First-principles data

LDA run on orthorhombic OsFe3B8 (osmium iron boride) (No. 38) finished: ΔH_f = -0.33 eV per atom
MACE-MPA-0 (machine-learned potential) run on hexagonal CuTe (copper(II) telluride) (No. 194) finished: ΔH_f = -0.04 eV per atom; vs experiment: CuTe (Pmmn): formation enthalpy -23.6 kJ/mol (powder, 298 K, emf)
TPSS run on Al4B4N7As (Pm) (remark: doubtful: it includes the strain energy of another functional's geometry) finished: ΔH_f = -0.74 eV per atom
r²SCAN run on orthorhombic HfZr2NbO8 (hafnium zirconium niobium oxide) (No. 25) (remark: doubtful: it includes the strain energy of another functional's geometry) finished: ΔH_f = -3.42 eV per atom